{"compound": "WSeTe", "system": "sheet, +1.5% uniaxial strain along a shortest lattice vector", "method": "DFT-PBE", "lateral strain ε_lat (in-plane) [%]": -0.463}
{"compound": "perovskite barium tin oxide", "method": "DFT (LDA)", "bulk modulus [GPa]": 167, "expt.": "bulk modulus = 145.87 GPa (cubic, ceramic, 298 K, about 95% dense, derived from measured E and G)"}
{"compound": "dicalcium ruthenate", "space_group": "No. 64", "method": "DFT-PBEsol", "N(E) within ~0.4 eV of EF [states/eV per atom]": 0.416, "spin polarization around the Fermi energy [%]": -7.94, "largest atomic spin magnetic moment [μ_B]": 0.816, "expt.": "Ca2RuO4 (Pbca): ordered moment = 1.3 μB (for Ru, by neutron diffraction, on a powder)"}
{"compound": "gamma-germanium(IV) nitride", "system": "biaxially strained by +0.75% in the (001) plane", "method": "DFT-r2SCAN", "volume [Å3/atom]": 10.0}
{"compound": "silicon(IV) sulfide", "space_group": "No. 180", "method": "SevenNet-l3i5 (machine-learned potential)", "volume [Å3/atom]": 27.6, "expt.": "SiS2 (I-42d): volume = 21.34 Å³/atom (diffraction)"}
{"compound": "In2AuAg5", "space_group": "No. 21", "system": "-1.6% uniaxial strain parallel to [010]", "method": "DFT-PBE", "remark": "doubtful: the k-mesh, or the interpolation on it, may be too coarse", "N(E) within ~0.2 eV of EF [states/eV per atom]": 0.306}
{"compound": "Mo2Zr Laves phase", "method": "DFT (LDA)", "N(E) within ~0.2 eV of EF [states/eV per atom]": 0.562}
{"compound": "B2 caesium fluoride", "method": "DFT-PBEsol", "D_calc [g cm⁻³]": 5.448, "nearest-neighbor distance averaged over all atoms [Å]": 3.110, "lattice parameter a [Å]": 3.591, "minimum nearest-neighbour distance for Cs [Å]": 3.110, "expt.": "CsF (Fm-3m): density = 4.64 g/cm³ (single crystal)"}
{"compound": "Co2GeWO7", "space_group": "Cm", "system": "on the lattice of Co2SnWO7", "method": "PBE+U", "total magnetic moment per atom [Bohr magnetons per atom]": 0.55}
{"compound": "Al2PtCo", "space_group": "No. 10", "system": "+2.25% [100]/[010] shear strain", "method": "DFT (LDA)", "N(E) within ~0.4 eV of EF [states/eV per atom]": 0.431}
{"compound": "Cd4SeTe3", "space_group": "No. 25", "system": "biaxially strained by -4.5% in the (100) plane", "method": "HSE06@PBE", "theoretical VBM–CBM gap [eV]": 1.08}
{"compound": "La3Si2", "space_group": "P4/mbm", "system": "-1% biaxial strain in the (110) plane", "method": "DFT-PBE", "(110) out-of-plane strain [%]": 1.085}
{"compound": "α-Zr", "space_group": "P63/mmc", "system": "-1% uniaxial strain along [11-20]", "method": "DFT-r2SCAN", "volume [Å3/atom]": 23.4, "expt.": "unstrained Zr (P63/mmc): volume = 23.28 Å³/atom (diffraction)"}
{"compound": "Ti4CoAl7", "space_group": "Imm2", "system": "-4.5% biaxial strain in the (001) plane", "method": "DFT-PBE", "theoretical VBM–CBM gap [eV]": 0.00}
{"compound": "WNbTe4", "space_group": "No. 187", "method": "DFT-PBE", "N(E) within ~0.2 eV of EF [states/eV per atom]": 0.570}
{"compound": "Co5IrMoTa", "space_group": "No. 38", "system": "biaxially strained by +3% in the (001) plane", "method": "DFT (LDA)", "N(E) within ~0.2 eV of EF [states/eV per atom]": 1.015, "spin polarization around the Fermi energy [%]": 6.75, "largest atomic spin magnetic moment [μ_B]": 0.426}
{"compound": "CuMgO2", "space_group": "No. 187", "method": "PET-OMat-S (machine-learned potential)", "volume [Å3/atom]": 11.2}
{"compound": "scheelite SrWO4", "space_group": "I41/a", "system": "-4.5% biaxial strain in the (001) plane", "method": "DFT-PBEsol", "remark": "doubtful", "CBM effective mass [mₑ]": 3.27}
{"compound": "Pd3As", "space_group": "No. 82", "system": "biaxially strained by -1% in the (001) plane", "method": "DFT-PBEsol", "volume [Å3/atom]": 14.9}
{"compound": "Zn2MgO3", "space_group": "No. 36", "system": "biaxially strained by +3% in the (001) plane", "method": "PET-MAD-S 1.6 (machine-learned potential)", "volume [Å3/atom]": 12.0}
{"compound": "NbSe2", "system": "sheet", "method": "DFT-PBEsol", "lowest optical-branch frequency at the BZ center (negative for an imaginary mode) [cm⁻¹]": 122.6}
{"compound": "Sn2ZrHfO8", "space_group": "No. 3", "method": "DFT-PBEsol", "E_f [eV per atom]": -2.66}
{"compound": "L10 FePd", "space_group": "P4/mmm", "system": "at 1.5 GPa", "method": "DFT-PBEsol", "total magnetic moment per atom [Bohr magnetons per atom]": 1.62, "expt.": "Fe0.5Pd0.5 (alloy, Fm-3m) at ambient pressure: saturation moment per atom = 1.586 μB"}
{"compound": "TiHfPb2O6", "space_group": "No. 99", "method": "HSE03", "theoretical VBM–CBM gap [eV]": 3.33}
{"compound": "ilmenite-type magnesium metastannate", "method": "optB88-vdW", "hole effective mass mh* harmonically averaged over directions [mₑ]": 1.881}
{"compound": "sodium tetrathioarsenate", "space_group": "No. 217", "system": "constrained to the Na3PS4 lattice", "method": "DFT-PBEsol", "nearest-neighbor distance averaged over all atoms [Å]": 2.430, "⟨d⟩ from the As site to its 4 NNs [Å]": 2.189}
{"compound": "CoZrSb", "space_group": "No. 216", "system": "constrained to the ZrCoBi lattice", "method": "DFT-PBEsol", "largest atomic spin magnetic moment [μ_B]": 0.000}
{"compound": "gold monoiodide", "space_group": "No. 216", "method": "DFT-PBEsol", "volume [Å3/atom]": 32.3, "expt.": "AuI (P42/ncm): volume = 32.48 Å³/atom (diffraction)"}
{"compound": "NiCoRuSi6", "space_group": "No. 44", "method": "DFT-PBEsol", "N(E) within ~0.2 eV of EF [states/eV per atom]": 0.346}
{"compound": "Sn2SbVO6", "space_group": "No. 25", "method": "DFT-HSE06", "largest atomic spin magnetic moment [μ_B]": 0.717}
{"compound": "CdSnN2", "space_group": "R3m", "method": "rev-vdW-DF2", "remark": "without LO-TO splitting", "ω_max(Γ) [cm⁻¹]": 590}
{"compound": "WTiO5", "space_group": "No. 31", "system": "biaxially strained by -1.2% in the (001) plane", "method": "DFT-r2SCAN", "ΔE vs. the undeformed cell [meV/atom]": 3.839, "average in-plane normal stress (+ tensile, − compressive) [GPa]": -3.676}